At the r2SCAN meta-GGA level, CsRbAuP [Ama2] shows a ΔH_f of -0.57 eV atom⁻¹.
According to r2SCAN meta-GGA, GdGa₃O₆ [R3] (+2.4% axial strain along [0001] at fixed cross-section) has a magnetization M of 0.70 μB/atom.
According to HSE12s, HgO [P3221] (+4.5% biaxial strain in the (11-20) plane, other dimensions held) has a calculated minimum direct band gap of 3.111 eV.
At the r2SCAN meta-GGA level, BaZrSi₂O₇ [C2] shows an average distance from the Ba site to its 4 nearest neighbors of 2.543 Å.
At the DFT-LDA level, Zr₄InO₂Se [P-6m2] shows a N(E) within ~0.2 eV of E_F of 0.595 states/eV per atom.
At the DFT (PBEsol) level, TiRhP [F-43m] shows a harmonic mean of the directional hole effective masses of 0.605 m_0, a Hill-averaged shear modulus G_H of 64.21 GPa, a Hill-averaged Young's modulus of 173.0 GPa, a c11 of 243.4 GPa and a c12 of 161.8 GPa.
At the vdW-DF3-opt2 level, lithium potassium tungstate [I-4] (remark: doubtful) shows a harmonic mean of the directional hole effective masses of 5.417 m_0.
At the HSE06 hybrid DFT level, Zn5S2SeTe2 [I-4m2] shows a conduction-band effective mass of 0.16 m_0.
At the DFT (PBEsol) level, strontium zinc oxide [R-3m] shows a bulk modulus B_0 of 65 GPa.
According to Stillinger-Weber (force field), wurtzite zinc selenide [P6₃mc] has a V/N of 22.8 Å^3/atom. In the lab, it shows a volume of 22.39 Å³/atom (diffraction).
At the MACE-MPA-0 (machine-learned potential) level, La₂PtCu [Amm2] (biaxial ε_∥ = -2.4%, (100) plane) shows a V/N of 25.0 Å^3/atom.
According to HSE06 hybrid DFT, YSbV₂O₈ [I-4m2] (remark: doubtful) has a conduction-band effective mass of 1.42 m_0.
At the DFT (PBEsol) level, Hf₃TiIn [Imm2] (+1% uniaxial strain parallel to [100]) shows a N(E) within ~0.2 eV of E_F of 1.079 states/eV per atom, a strain energy per atom of 0.267 meV/atom and a σ (uniaxial, tension positive) of 0.570 GPa.
At the DFT (PBEsol) level, BAl₃Sb₄ [R3m] shows a N(E) within ~0.2 eV of E_F of 0.035 states/eV per atom.
At the DSH level, SrBiAsO₆ [P312] (biaxial ε_∥ = -1.2%, (0001) plane) shows a calculated minimum direct band gap of 5.234 eV.
According to r2SCAN meta-GGA, InGa₂P₃ [C2/m] (remark: without LO-TO splitting) has a highest optical phonon frequency at Γ of 463 cm⁻¹.
At the r2SCAN meta-GGA level, Hf₂VIrO₈ [Cmm2] shows a ΔH_f of -2.70 eV atom⁻¹.
According to DFT (PBEsol), TiNb₂WP₄ [Pmm2] (remark: doubtful) has an electron-phonon coupling strength λ of 0.092 and an electron mean free path at 300 K of 18.14 nm.
At the HSE12s level, Sc₂HfN₃ [Immm] (remark: without LO-TO splitting) shows a highest optical phonon frequency at Γ of 593 cm⁻¹.
According to LMBJ, MgCdZn₂Se₂S₂ [C2] (biaxial ε_∥ = -2.25%, (001) plane) has a calculated minimum direct band gap of 3.139 eV.
According to HSE12s, Rh₂CuAl₉ [P-3m1] has a lowest zone-centre optic mode frequency (negative when imaginary) of 63.13 cm⁻¹.
According to MS-PBEl, LiFeF6 [R-3] (+5.4% shear strain between [0001] and [11-20]) has a maximum atom-resolved spin moment of 2.307 μB.
According to DFT (PBEsol), Cd₃SbClI₂ [Pm] has a calculated energy band gap of 0.59 eV.
According to MS1, Ca₂PF [Pmmn] (biaxial ε_∥ = +3%, (001) plane) has a strain energy per atom of 12.53 meV/atom and a direction-averaged in-plane stress σ_ip (positive for tension) of 2.972 GPa.
According to PBEsol on HSE06 bands with spin–orbit coupling, InAl₂As₃ [P3m1] has a 300 K electron mobility averaged over x, y and z of 3392 cm2/V·s, an ab-plane electron mobility μ_e at T = 300 K of 3388 cm2/V·s, an electron mobility along the c axis at 300 K of 3401 cm2/V·s, a directionally averaged hole mobility at 300 K of 279.4 cm2/V·s, a basal-plane hole mobility at 300 K of 397.5 cm2/V·s and a hole mobility along the c axis at 300 K of 43.09 cm2/V·s.
According to DFT (PBEsol), WMoSiGe₃ [Amm2] has a lowest zone-centre optic mode frequency (negative when imaginary) of 137.1 cm⁻¹, an electron-phonon coupling strength λ of 0.104 and an electron mean free path at 300 K of 22.14 nm.
At the DFT (PBEsol) level, La₈AgAuAl₂ [I4/mmm] (+1.5% shear, axes [100] and [001]) shows a N(E) within ~0.4 eV of E_F of 1.010 states/eV per atom, a strain energy per atom of 0.530 meV/atom and a shear stress of 0.389 GPa.
According to r2SCAN meta-GGA, Al₃P₂As [P3m1] has an a of 3.917 Å, a unit-cell edge length c of 9.595 Å, a mass density of 2.837 g cm⁻³, a ⟨d_NN⟩ of 2.382 Å, a minimum first-shell distance around Al of 2.369 Å and a maximum first-shell bond length around aluminum of 2.452 Å.
At the HLE16 level, Ag2HgGeSSe3 [Cm] (+1% biaxial strain in the (001) plane, other dimensions held) shows a calculated minimum direct band gap of 0.719 eV.
At the AM05 level, TiNb₂Ga [P4/mmm] (remark: doubtful: it includes the strain energy of another functional's geometry) shows a ΔH_f of -0.27 eV atom⁻¹.
According to r2SCAN+SOC, Ag₂ZnSnSTe₃ [Cm] (remark: doubtful: it includes the strain energy of another functional's geometry) has a ΔH_f of -0.29 eV atom⁻¹.
At the r2SCAN meta-GGA level, Zr2VFe3 [R-3m] (at 16 GPa) (remark: doubtful) shows a magnetization M of 0.58 μB/atom.